Calculated properties

Calculations on AlGaHfMoO8 in Cm with PET-MAD-S 1.6 (machine-learned potential) yield a volume of 12.3 Å³/atom. With PBEsol, we obtain for Pb2TiNbO6 in P4/mmm a volume of 12.6 Å³/atom. Calculations on ordered In0.5Al0.5YN2 in P-4m2 with SevenNet-l3i5+D3(BJ) (machine-learned potential) yield a volume of 14.9 Å³/atom. Calculations on IrNi3Si8 in R-3m ((0001) in-plane biaxial strain of +2.4%) with PET-MAD-S 1.6 (machine-learned potential) yield a volume of 13.9 Å³/atom. Calculations on GeSi2O6 in C2 ((001) in-plane biaxial strain of -0.5%) with r2SCAN yield a volume of 12.8 Å³/atom. Calculations on bismuth thiophosphate in I-4 with PET-OMAD-S+D3(BJ) (machine-learned potential) yield a volume of 21.7 Å³/atom. Measurements on BiPS4 (Ibca) find a volume of 24.13 Å³/atom (diffraction). With PBEsol+D3(BJ), we obtain for Na4Sb3Br3 in Cm a volume of 29.6 Å³/atom. With GFN1-xTB (tight binding), we obtain for wurtzite Si0.5Ge0.5 (uniaxially strained by -2.4% along [0001]) a volume of 22.9 Å³/atom. Calculations on IrNi in R-3m with PBEsol yield a volume of 12.4 Å³/atom. With PBE+D3(BJ), we obtain for lanthanum lutetium oxide in P3m1 ((0001) in-plane biaxial strain of -1.2%) a volume of 14.1 Å³/atom. With PBEsol, we obtain for TaW3C2N2 in Pmm2 a volume of 10.3 Å³/atom. With PBEsol, we obtain for La2RuAlO6 in P4/mmm (at 12 GPa) a volume of 10.9 Å³/atom.